Simulation summary

Formula  Symmetry  Method  Calculated energy gap [eV]  measured
ordered In0.5Ga0.5Te  P6_3mc, No. 186  HSEsol  0.87  -
copper beryllium aluminum oxide CuBe3AlO5  R3m, No. 160  DFT-HSE06  3.72  -
Nb5O8F7  C2/m, No. 12  r2SCAN+rVV10  0.00  -
lithium vanadium oxide LiVO3  Cc, No. 9  DD-RSH-CAM  7.33  LiVO3 (C2/c): band gap 3.1 eV (powder, 295 K, diffuse reflectance)
pyrite FeS2  Pa-3, No. 205  DD-r2SCANH  1.51  -
lithium tantalum nitride LiTaN2  I-42d, No. 122  DFT-r2SCAN  2.40  -
Tl4HgNb2O8  C2/m  DFT-HSE06  3.18  -
ZnSiSe3  Cm  DD-r2SCANH with spin-orbit coupling  1.68  -